Simulation summary

Crystal	Symmetry	System	Functional	Remark	Result	measured
orthorhombic Fe2Pd3Ni3	Pmmm	-	vdW-DF	-	net magnetic moment 1.14 μB per atom	-
hexagonal Bi2Si3O9	P63/m	biaxial ε∥ = +1.5%, (10-10) plane	hybrid DFT (HSE06)	-	calculated smallest direct gap 5.097 eV	-
tetragonal BaCu2GeS4	I-42m	-	hybrid DFT (HSE06)	-	onset of strong absorption (10 per μm) 3.350 eV; reflectance at 589 nm 18.85 %; refractive index at 589 nm 2.534; extinction coefficient at 193 nm 1.191	-
Pt4PdNi	Cmmm	-	EAM (force field)	without LO-TO splitting	highest zone-center phonon frequency 204 cm⁻¹	-
monoclinic Hf4Te5S	C2/m	-	DFT (PBEsol)	-	volume 24.7 Å³ per atom	-
cubic NbRuCu4	F-43m	-	r2SCAN+rVV10	-	formation energy -0.03 eV per atom	-
Tl2WBr6	Fm-3m	-2% biaxial strain in the (111) plane	DFT (r2SCAN)	-	density of states within about 0.2 eV of the Fermi level 1.083 states/eV per atom; energy relative to the unstrained cell 3.193 meV/atom; mean in-plane stress, positive in tension -0.932 GPa	-
tetragonal K2NaGeOF5	I4mm	-	G0W0+BSE	-	binding energy of the lowest direct exciton 1.877 eV; energy of the lowest bright exciton 5.409 eV; refractive index at 589 nm with excitons 1.479	-
triclinic K3Ag2AuAs2	P1	-	vdW-DF2	doubtful: it includes the strain energy of another functional's geometry	energy relative to the C2/m order 1.382 meV/atom	-
Ta3Co2Cu	P4/mmm	-	BEEF-vdW	-	calculated band gap 0.00 eV	-
orthorhombic UAu2	Cmmm	-	rev-vdW-DF2	doubtful: it includes the strain energy of another functional's geometry	formation energy -0.29 eV per atom	-
cubic K3WO4F	P-43m	-	DFT (r2SCAN)	-	volume 20.0 Å³ per atom	-
rhombohedral Ta2W3Ti2	R-3m	in the Ta2W3Mo2 lattice	DFT (r2SCAN)	-	density of states within about 0.2 eV of the Fermi level 1.159 states/eV per atom; shear modulus (Hill average) 67.49 GPa; Young's modulus (Hill average) 184.0 GPa; elastic constant C11 322.8 GPa; elastic constant C12 171.3 GPa; elastic constant C13 181.8 GPa	-
tetragonal Ti4WMn5	P4/mmm	-	DFT (PBEsol)	-	volume 12.8 Å³ per atom	-
C5H9NO3S	P1	-	PET-OMat-S+D3(BJ) (machine-learned potential)	without LO-TO splitting	highest zone-center phonon frequency 3385 cm⁻¹	highest zone-centre phonon = 3390 cm⁻¹ (FTIR)
trigonal Cu2MnAlO4	P-3m1	-	DFT (PBEsol)	-	calculated band gap 0.00 eV	-